Computed values

Ta3CN2 (Ima2) was studied in BEEF-vdW, where its mean density of states in a window of roughly ±0.4 eV centred on EF equals 0.233 states/eV per atom. SnAuAgIn (I-4m2) was studied in DFT-r2SCAN (remark: without LO-TO splitting), where its top zone-centre optical mode equals 136 cm-1. Cu3Sn (P63/mmc) was studied in DFT-PBEsol, where its frequency of the lowest Γ-point optical mode (negative values denote imaginary frequencies) equals 85.05 cm-1. Within DFT-PBEsol, Hg8Se3Te5 (P3m1) is found to have a frequency of the lowest Γ-point optical mode (negative values denote imaginary frequencies) of 11.97 cm-1, a direction-averaged lattice contribution to the thermal conductivity at 300 K of 0.764 W/m·K, a κ_lat ⊥ c at 300 K of 0.681 W/m·K, a phonon thermal conductivity along the c-axis at 300 K of 0.930 W/m·K and a κl,avg (300 K, no isotope scattering) of 0.765 W/m·K. NiSn (P21/m) (in the unit cell of CuSn) was studied in DFT-PBEsol, where its frequency of the lowest Γ-point optical mode (negative values denote imaginary frequencies) equals 76.06 cm-1. Rb2MgCdF6 (Fm-3m) ((001) biaxial strain, ε = +2.25%) was studied in DFT-HSE06, where its calculated lowest direct bandgap equals 7.198 eV. rhombohedral Bi2Te3 (R-3m) (+3% uniaxial strain along [11-20]) was studied in DFT (LDA), where its frequency of the lowest Γ-point optical mode (negative values denote imaginary frequencies) equals 42.24 cm-1. Within DFT-PBEsol, WMo2 (P-1) (-3% biaxial strain in the (010) plane) is found to have a volume of 15.0 A^3/atom. Sr2Ru4Si3Ge (Amm2) (at 10 GPa) was studied in MACE-MPA-0 (machine-learned potential), where its frequency of the lowest Γ-point optical mode (negative values denote imaginary frequencies) equals 110.3 cm-1. Within TPSSh, SnSi4C5 (P3m1) is found to have a calculated band gap of 1.13 eV. LuO2 (P-1) was studied in r2SCAN+rVV10+SOC, where its mean density of states in a window of roughly ±0.2 eV centred on EF equals 0.562 states/eV per atom. Within DFT-r2SCAN, PdAu2InSb (P3m1) (in the unit cell of PdNi2InSb) is found to have a frequency of the lowest Γ-point optical mode (negative values denote imaginary frequencies) of 96.70 cm-1. FrGaTe2 (P63/mmc) was studied in DFT (LDA), where its frequency of the lowest Γ-point optical mode (negative values denote imaginary frequencies) equals 23.55 cm-1. NiRuAl2 (I-4m2) was studied in HSEsol (remark: without LO-TO splitting), where its top zone-centre optical mode equals 391 cm-1. MgTa2C (R3m) was studied in rSCAN (remark: doubtful: it includes the strain energy of another functional's geometry), where its formation enthalpy equals -0.37 eV/atom. Within DFT (LDA), Cs2SrMnI4Br2 (I4/mmm) is found to have a hole effective mass mh* harmonically averaged over directions of 0.854 m_e and a maximum spin magnetic moment on a single atom of 4.311 Bohr magnetons. MgFePt2 (P4/mmm) ((001) biaxial strain, ε = -0.5%) was studied in DFT-r2SCAN, where its magnetic moment equals 0.93 μB per atom. vanadium diboride (R-3m) (uniaxial [0001] strain of +0.8%) was studied in DFT-r2SCAN, where its mean lateral strain ε_lat equals -0.139 %. Within DFT (LDA), C2HgN2Te2 (P21/c) is found to have a volume of 23.7 A^3/atom. Within DFT-r2SCAN, Fe2Pt3Co (C2/m) is found to have a formation enthalpy of -0.32 eV/atom. BeCd3Se2Te2 (Cmm2) was studied in DFT-r2SCAN, where its B0 equals 50 GPa. Within DFT-r2SCAN, Sn2Sb2Te3Se2 (Cm) is found to have a volume of 32.0 A^3/atom. Within DFT (LDA), TiTaW2 (Pmmm) is found to have a calculated band gap of 0.00 eV. cinnabar-type HgSe (P3221) was studied in rVV10 (remark: without LO-TO splitting), where its top zone-centre optical mode equals 199 cm-1. In the lab, HgSe (F-43m) shows a highest zone-centre phonon of 133 cm⁻¹ (90 K, Raman scattering).